Simulation summary

nickel (Ni)
functional: optB86b-vdW
elastic constant C12: 170.1 GPa
elastic constant C44: 136.4 GPa
largest spin moment on one atom: 0.645 μB
Poisson's ratio (Hill average): 0.298
longitudinal speed of sound in a polycrystal: 6.106 km/s
transverse speed of sound in a polycrystal: 3.278 km/s
observed: C12 147.3 GPa (cubic, single crystal, 298 K), C44 118.5 GPa (298 K), ordered moment 0.62 μB (for Ni, neutron scattering), Poisson's ratio 0.31 (fcc), longitudinal speed of sound 5.63 km/s (293 K, isotropic solid), transverse speed of sound 3 km/s (298 K)

bcc elemental iron
functional: PBEsol
elastic constant C12: 169.5 GPa
elastic constant C44: 122.4 GPa
largest spin moment on one atom: 2.102 μB
observed: C12 140 GPa (α, 298 K), C44 117 GPa (bcc), ordered moment 2.22 μB (bcc, for Fe, polarised neutron diffraction)